Calculations on B3Ta (space group C2/m) with PET-OMat-S (machine-learned potential) (remark: without LO-TO splitting) yield a top zone-centre optical mode of 881 cm⁻¹.

With r2SCAN meta-GGA, we obtain for BeTe4Zn3 (space group Pm) (remark: without LO-TO splitting) a top zone-centre optical mode of 427 cm⁻¹.

Calculations on As5Ga3In2 (space group Imm2) with r2SCAN meta-GGA (remark: without LO-TO splitting) yield a top zone-centre optical mode of 259 cm⁻¹. In the lab, In0.4Ga0.6As (alloy, F-43m) shows a highest zone-centre phonon of 260 cm⁻¹ (far-infrared reflectivity).

With SevenNet-0 (machine-learned potential), we obtain for PdGaO2 (space group R-3m) (remark: without LO-TO splitting) a top zone-centre optical mode of 637 cm⁻¹.

Calculations on Mg2Pb3S5 (space group R-3m) (+2% axial strain in the [1-100] direction) with r2SCAN meta-GGA (remark: without LO-TO splitting) yield a top zone-centre optical mode of 321 cm⁻¹.

Calculations on ReRhZr2 (space group P4/mmm) with MACE-MPA-0 (machine-learned potential) (remark: without LO-TO splitting) yield a top zone-centre optical mode of 231 cm⁻¹.

Calculations on AlHBr (space group Immm) (on the lattice of TlHBr) with r2SCAN meta-GGA (remark: without LO-TO splitting) yield a top zone-centre optical mode of 4414 cm⁻¹.

With MACE-MPA-0 (machine-learned potential), we obtain for BiLaO6Zr (space group P312) (remark: without LO-TO splitting) a top zone-centre optical mode of 603 cm⁻¹.

Calculations on rock-salt CZr with rev-vdW-DF2 (remark: without LO-TO splitting) yield a top zone-centre optical mode of 430 cm⁻¹. Measurements on CZr (Fm-3m) find a zone-centre TO phonon of 13 THz (zone-centre optical mode, TO and LO not distinguished).

With rigid-ion Morse (force field), we obtain for O2SrZn (space group R-3m) (remark: doubtful: it relaxed to a cell whose proportions differ from the given one's by over 8%; without LO-TO splitting) a top zone-centre optical mode of 792 cm⁻¹.

Calculations on Al2As3In2P (space group C2/m) with r2SCAN meta-GGA (remark: without LO-TO splitting) yield a top zone-centre optical mode of 255 cm⁻¹.

Calculations on HgTe (space group F-43m) (+1% uniaxial strain along [111]) with r2SCAN meta-GGA (remark: without LO-TO splitting) yield a top zone-centre optical mode of 100 cm⁻¹. Experiment gives HgTe (zinc blende, F-43m) a highest zone-centre phonon of 116 cm⁻¹ (film, 1.5 K, resonant Raman scattering).

With DFT (PBEsol), we obtain for PdTe4Zr (space group P-3m1) (remark: without LO-TO splitting) a top zone-centre optical mode of 222 cm⁻¹.

Calculations on AsRhSe (space group P2_13) with r2SCAN+D3(BJ) (remark: without LO-TO splitting) yield a top zone-centre optical mode of 281 cm⁻¹.

Calculations on AlIn6Sb7 (space group I-4m2) with r2SCAN meta-GGA (remark: without LO-TO splitting) yield a top zone-centre optical mode of 304 cm⁻¹.

With DFT-LDA, we obtain for Zr2InAl (space group P4/mmm) (+1% biaxial strain in the (100) plane) (remark: without LO-TO splitting) a top zone-centre optical mode of 307 cm⁻¹.